First-principles data

Q: What does r²SCAN+rVV10 give for Co2TiTe3 (space group P21/m)?
A: The DOS at the Fermi level (SOC included) is 0.36 per eV per atom.

Q: What does r2SCAN give for Ir2B (space group P63/mmc)?
A: The interband contribution to ε2 at 3 eV is 13 and the interband contribution to ε2 at 5 eV is 8.1.

Task: estimate the r2SCAN result for Cs₂RbYF₆ (space group P1̄, No. 2).
Answer: atomic volume 22.2 Å3/atom
Experimentally, Cs2RbYF6 (Fm-3m) has a volume of 22.29 Å³/atom (diffraction).

Task: estimate the r2SCAN result for ScCo₄Au (space group F4̄3m, No. 216).
Answer: E_f -0.18 eV atom⁻¹

Q: What does r²SCAN+U give for BiFe₂PaO₈ (space group I4̄m2, No. 119)?
A: The μ_Pa is 0.07 μB.

Q: What does r²SCAN+U give for CuMgP2O7 (space group P-1)?
A: The energy above hull (E_hull) is 0.0 meV/atom and the D_calc is 3.69 g/cm^3.

Q: What does r2SCAN give for Cu₃(PO₄)F₃ (space group R3, No. 146)?
A: The net spin moment is 0.00 μB/atom.

Q: What does r2SCAN give for Ba₃SrPd (space group Pm3̄m, No. 221)?
A: The density of states at the Fermi energy is 0.77 per eV per atom.